DFT results

| compound | symmetry | case | theory | remark | result | experimental value |
|---|---|---|---|---|---|---|
| ZrSn₃S₄Se₄ | P3m1, #156 | biaxial ε∥ = +2.4%, (0001) plane | PBE+D3(BJ) | - | reciprocal of the direction-averaged inverse hole effective mass 0.282 m_0; ΔE vs. the undeformed cell 10.57 meV atom⁻¹; mean in-plane stress (negative in compression) 2.974 GPa | - |
| Cu₃Se₂ | Cmm2, #35 | biaxial ε∥ = -1.2%, (001) plane | PET-MAD-S 1.6 (machine-learned potential) | - | average volume per atom 17.2 Å^3/atom | unstrained Cu3Se2 (P-421m): volume = 17.54 Å³/atom (diffraction) |
| Li₂ClF | P4/mmm, #123 | - | DFT (LDA) | - | calculated band gap 6.18 eV | - |
| Fe3Co3PtNi5 | Pm | -1.2% uniaxial strain along [001] | DFT-PBEsol | - | average volume per atom 11.0 Å^3/atom | - |
| CuGaS₂ (copper thiogallate) | R3m, #160 | - | MACE-MPA-0 (machine-learned potential) | - | average volume per atom 17.7 Å^3/atom | CuGaS2 (I-42d): volume = 18.72 Å³/atom (diffraction) |
| Zn₂In₂O₅ | P6₃/mmc, #194 | - | rSCAN | doubtful: it includes the strain energy of another functional's geometry | E_form -1.65 eV/atom | - |
| PbPtSe₄ | - | 2D sheet, fixed SnPtSe₄ cell | BLYP | - | VBM depth below vacuum 5.03 eV | - |
| SiGe | Pmma, #51 | biaxial ε∥ = -2%, (010) plane | PET-OMAD-S (machine-learned potential) | - | average volume per atom 20.7 Å^3/atom | - |
| Sc2O3 | R-3 | - | DFT-r2SCAN | - | calculated lowest direct band-gap energy E_dir 4.688 eV | Sc2O3 (Ia-3): band gap = 6.0 eV (approximate) |
| Au (gold) | Fm3̄m, #225 | - | DFT-PBE | - | bulk modulus B 147 GPa | bulk modulus = 171 GPa (fcc, 298 K, from elastic constants) |
| CrCoAs | P4/nmm, #129 | biaxial ε∥ = +4.5%, (001) plane | DFT-PBEsol | - | magnetic moment 0.73 μ_B/atom | - |
| CaZnAsI | Pmm2, #25 | - | DFT-PBEsol | doubtful: it includes the strain energy of another functional's geometry | E_form -0.71 eV/atom | - |
| Cu₂HfVO₄ | P4/mmm, #123 | - | DFT-PBE | doubtful: it includes the strain energy of another functional's geometry | E_form -1.43 eV/atom | - |
| BaPbHf₂O₆ | P4/mmm, #123 | [100]–[001] shear strain: +1.8% | HSE06@PBE | - | calculated lowest direct band-gap energy E_dir 4.938 eV | - |
| Ag2TlCrF6 | P4/mnc | - | PBE+U | - | unit-cell edge length a 6.136 Å; unit-cell parameter c 8.848 Å | - |
| CSi₁₁ | P3m1, #156 | - | DFT-r2SCAN | - | volumetric mass density 2.404 g/cc; mean nearest-neighbour (NN) spacing 2.237 Å; unit-cell edge length a 3.716 Å; unit-cell parameter c 18.54 Å; avg. NN distance at the C site (4 neighbors) 2.147 Å | - |
| Sc₂BN₃ | P4/mmm, #123 | - | PET-MAD-S 1.6 (machine-learned potential) | without LO-TO splitting | highest optical phonon frequency at Γ 857 cm⁻¹ | - |
| Be₂AsI | P3m1, #156 | - | r2SCAN+D3(BJ) | - | elastic stiffness c13 3.45 GPa; elastic stiffness c33 36.98 GPa; elastic stiffness c44 7.43 GPa; Poisson's ratio (Voigt–Reuss–Hill average) 0.249 | - |
| HgCdSSe | Pmm2, #25 | - | Stillinger-Weber (force field) | without LO-TO splitting | highest optical phonon frequency at Γ 354 cm⁻¹ | - |
| SiC (carborundum) | P6₃/mmc, #194 | under 10 GPa | non-SCC DFTB (tight binding) | - | average volume per atom 11.3 Å^3/atom | SiC (R3m) at ambient pressure: volume = 10.33 Å³/atom (diffraction) |
| PdPt₂ | P3̄m1, #164 | - | DFT-PBE | - | E_form -0.02 eV/atom | - |
| In₃Cu₅O₄ | Pm, #6 | - | DFT-PBE | - | average volume per atom 16.8 Å^3/atom | - |
| ZrTiGe₂ | P6̄m2, #187 | - | PET-OMAD-S (machine-learned potential) | - | lowest zone-center optical phonon frequency (negative if imaginary) 194.5 cm⁻¹ | - |
| Zr₂CN | P4/mmm, #123 | +3% strain applied along the [001] axis | DFT (LDA) | - | density of states N(E) averaged over approximately EF ± 0.2 eV 0.254 states/eV per atom; average vF 7.956 10⁵ m/s; ΔE vs. the undeformed cell 16.09 meV atom⁻¹; longitudinal stress in uniaxial tension (+) or compression (−) 13.69 GPa | - |
| SrHg | Pm-3m | on the lattice of CaHg | DFT-PBE | - | mean nearest-neighbour (NN) spacing 3.291 Å; avg. NN distance at the Sr site (8 neighbors) 3.291 Å | - |
| FeNi₂ | I4/mmm, #139 | - | DFT (LDA) | - | average volume per atom 10.2 Å^3/atom | - |
| VAl | P6̄m2, #187 | - | DFT-PBEsol | - | density of states N(E) averaged over approximately EF ± 0.2 eV 0.714 states/eV per atom; average vF 3.562 10⁵ m/s | - |
| L12 trinickel silicide | - | biaxial ε∥ = +1.2%, (111) plane | DFT-PBEsol | - | unit-cell edge length a 3.480 Å; volumetric mass density 8.047 g/cc; mean nearest-neighbour (NN) spacing 2.445 Å; shortest Ni–neighbor distance in the first coordination shell 2.445 Å; distance from Ni to its farthest first-shell neighbor 2.477 Å; strain perpendicular to the (111) plane -0.761 % | unstrained Ni3Si (Cu3Au type, Pm-3m): a = 3.507 Å; unstrained Ni3Si (Pm-3m): density = 7.91 g/cm³ (X-ray) |
| ZrSSe | - | sheet, +2% biaxial strain in its plane | DFT-PBEsol | without LO-TO splitting | highest optical phonon frequency at Γ 306 cm⁻¹ | - |
| Co2AgPd2Si5 | P4mm | - | PET-OMat-S (machine-learned potential) | without LO-TO splitting | highest optical phonon frequency at Γ 346 cm⁻¹ | - |
| TiO₂ (titanium(IV) oxide) | P4₂/nmc, #137 | under 8 GPa | DFT-HSE06 | - | calculated lowest direct band-gap energy E_dir 4.029 eV | TiO2 (anatase, I41/amd) at ambient pressure: smallest direct gap = 3.5 eV |
| TlAlSSe | R3m, #160 | - | DFT-PBEsol | - | volumetric mass density 6.534 g/cc; mean nearest-neighbour (NN) spacing 2.668 Å; unit-cell edge length a 3.653 Å; unit-cell parameter c 22.58 Å; avg. NN distance at the Al site (6 neighbors) 2.507 Å | - |